Compound & Space group & Case & measured & Method & Remark & Result \\
\hline
In$_3$GaAl$_2$N$_6$ & P3m1 & -2.4% (11-20) biaxial strain & - & PET-OMat-S (machine-learned potential) & - & V/N 13 Å³ per atom \\
Hg$_3$S$_2$Te & C2 & +1.2% (100) biaxial strain & - & PBE+D3 & - & calculated VBM–CBM gap 0.5 eV \\
InBP$_2$ & P-4m2 & - & - & PBEsol & - & polycrystalline shear modulus in the Voigt-Reuss-Hill approximation 55.69 GPa; E$_{VRH}$ 141.1 GPa; stiffness matrix element C11 177.5 GPa; stiffness matrix element C12 39.40 GPa; stiffness matrix element C13 70.27 GPa; stiffness matrix element C33 201.3 GPa \\
huntite-type LaFe$_3$B$_4$O$_{12}$ & - & +0.75% (0001) biaxial strain & unstrained LaFe3B4O12 (R32): a = 9.592, c = 7.597 Å (diffraction) & r2SCAN & not the ground state & cell parameter a 9.721 Å; cell length c 7.571 Å; calculated density 4.355 g/cm³; average nearest-neighbour interatomic distance 1.520 Å; minimum distance from B to its nearest neighbors 1.374 Å; maximum distance from B to its first-shell neighbors 1.388 Å \\
MoP & P-6m2 & - & a = 3.226 Å (WC-type hexagonal, single crystal, 300 K, single-crystal X-ray diffraction), density 7.34 g/cm³ & PBE & - & cell parameter a 3.240 Å; cell length c 3.193 Å; calculated density 7.262 g/cm³; average nearest-neighbour interatomic distance 2.459 Å; minimum distance from P to its nearest neighbors 2.459 Å; maximum distance from P to its first-shell neighbors 2.459 Å \\
In2ScAlN4 & Cm & - & - & WC & - & hole effective mass m$_h$* harmonically averaged over directions 1.354 mₑ \\
ordered GaTe$_{0.25}$Se$_{0.375}$S$_{0.375}$ & P3m1 & - & - & r2SCAN+rVV10 & - & E$_{form}$ -0.6 eV/atom \\
tetragonal PbTiO$_3$ & - & - & volume 12.68 Å³/atom (298 K, diffraction) & PET-MAD-S 1.6 (machine-learned potential) & - & V/N 13 Å³ per atom \\